a (001)-oriented orthorhombic Zr6Zn5In surface (Immm, no. 71) (13.1-Å-thick slab) was studied in r2SCAN+SOC, where its workfunction equals 3.96 eV.
A substitutional indium impurity at the titanium site (7-fold site) in monoclinic Ti3B4 (C2/m, no. 12) (sublattice concentration 1/15) was studied in r2SCAN-L, where its density of states N(E) averaged over approximately E_F ± 0.4 eV equals 0.363 states/eV per atom.
Experiment gives MnCoGe (P63/mmc) an ordered moment of 2.4 μB (hexagonal Ni2In-type, for Mn, NMR). Within PBEsol+SOC, hexagonal MnCoGe (P63/mmc, no. 194) is found to have a density of states N(E) averaged over approximately E_F ± 0.2 eV of 0.792 states/eV per atom, a largest local magnetic moment (spin contribution) of 2.487 μB and a maximum absolute site-resolved orbital moment m_orb of 0.021 μB.
Within BEEF-vdW, monoclinic TiAl5 (C2/m, no. 12) is found to have a density of states N(E) averaged over approximately E_F ± 0.4 eV of 0.636 states/eV per atom.
A substitutional phosphorus impurity at the nitrogen site (next to 1 N) in monoclinic BaWN3 (C2/m, no. 12) (sublattice concentration 1/18) was studied in r²SCAN, where its avg. dopant–NN distance equals 1.725 Å and its volumetric strain based on volume per atom equals 1.542 %.
A 2D sheet of monoclinic VSnPtSe6 (Cm, no. 8) (2-layer stack) was studied in rVV10 (remark: doubtful), where its workfunction equals 5.60 eV.
A neutral Na-on-Mg antisite in KNaMg2P2 (P4mm) (24-atom cell) was studied in DFT-LDA (remark: doubtful: the moment doesn't fit the electron count, so bands are partly filled on this k-mesh), where its cell spin magnetic moment equals 0.839 μB and its largest local magnetic moment (spin contribution) equals 0.079 μB.
Within vdW-DF-C09, a (001)-oriented orthorhombic CaIrIn2 surface (Cmcm, no. 63) (8.0-Å-thick slab) is found to have a workfunction of 3.66 eV.
Within HSE, orthorhombic InPS3 (Immm, no. 71) is found to have a lattice constant a of 7.149 Å, a b lattice parameter of 8.085 Å, a unit-cell edge length c of 8.969 Å, a crystal density of 3.100 g/cm3, a ⟨d_NN⟩ of 2.260 Å and an average distance between P and its 4 nearest neighbours of 2.045 Å.
Within r2SCAN+rVV10, orthorhombic K4H3Cl (Cmmm, no. 65) is found to have a calculated max. energy gap near E_F of 4.080 eV and a calculated gap between the highest occupied and lowest unoccupied levels of 4.080 eV.
A substitutional copper impurity at the zinc site in cubic Ra2ZnTeO6 (Fm-3m, no. 225) (sublattice concentration 1/4) was studied in HSE (remark: doubtful), where its calculated max. energy gap near E_F equals 2.283 eV.
a (110)-oriented cubic Co2GaGe surface (Fm-3m, no. 225) (4.0-Å-thick slab) was studied in GGA-PBEsol, where its ⟨d_NN⟩ equals 2.460 Å, its z_max − z_min of the slab's atomic positions equals 2.422 Å and its min. internuclear distance equals 2.442 Å.